{"compound": "TaSi2", "space_group": "C2/m", "system": "-2% uniaxial strain along [001]", "method": "DFT-r2SCAN", "cell volume per atom [Å³ per atom]": 16.1, "observed": "unstrained TaSi2 (P6422): volume = 14.47 Å³/atom (diffraction)"}
{"compound": "CSe2", "space_group": "P42/mnm", "system": "at 2 GPa, started as P42/mnm", "method": "HSE06+D3", "cell volume per atom [Å³ per atom]": 26.4}
{"compound": "NbS₁₂Sn₂Ta₃", "space_group": "P1, No. 1", "method": "DFT-PBEsol", "calculated Eg (direct) [eV]": 0.608}
{"compound": "Ca₂GeSe₈SnSr₄", "space_group": "C2/m, No. 12", "method": "DFT-HSE06", "calculated Eg (direct) [eV]": 2.338}
{"compound": "BaIn₆Pb₂", "space_group": "P4/mmm, No. 123", "method": "DFT-r2SCAN", "formation energy [eV atom⁻¹]": -0.18}
{"compound": "O3-CrLiO₂", "system": "AFM stacking of FM (112̄0) layers", "method": "PBEsol+U", "magnetic moment [μB/atom]": 0.00}
{"compound": "Ag₂CaSn₂Y", "space_group": "P3̄m1, No. 164", "method": "PET-MAD-S 1.6 (machine-learned potential)", "frequency of the lowest Γ-point optical mode (negative values denote imaginary frequencies) [1/cm]": -53.49}
{"compound": "AsCs₂PZn₂", "space_group": "P6̄m2, No. 187", "method": "DFT-r2SCAN", "cell volume per atom [Å³ per atom]": 29.6}
{"compound": "Ga₂Hf₃", "space_group": "P4/mbm, No. 127", "method": "LAK", "remark": "doubtful: it includes the strain energy of another functional's geometry", "formation energy [eV atom⁻¹]": -0.48}
{"compound": "CSc₆", "space_group": "P3̄1m, No. 162", "method": "SOGGA", "formation energy [eV atom⁻¹]": -0.13}
{"compound": "CuInPdZr", "space_group": "F4̄3m, No. 216", "system": "constrained to the TiPdCuIn lattice", "method": "DFT-PBEsol", "density of electronic states g(E) within roughly 0.2 eV on either side of the Fermi level [states/eV per atom]": 0.354, "average vF [10⁵ m/s]": 4.682, "G_VRH [GPa]": 58.62, "VRH-averaged elastic modulus E [GPa]": 160.9, "elastic stiffness c11 [GPa]": 243.9, "elastic stiffness c12 [GPa]": 194.7}
{"compound": "Co₂Ni₂PdPt₅", "space_group": "P2/m, No. 10", "system": "+1% [100] uniaxial strain", "method": "PET-OMat-S (machine-learned potential)", "energy difference ΔE with respect to the unstrained lattice [meV atom⁻¹]": 0.957, "uniaxial stress (+ tensile, − compressive) [GPa]": 2.196}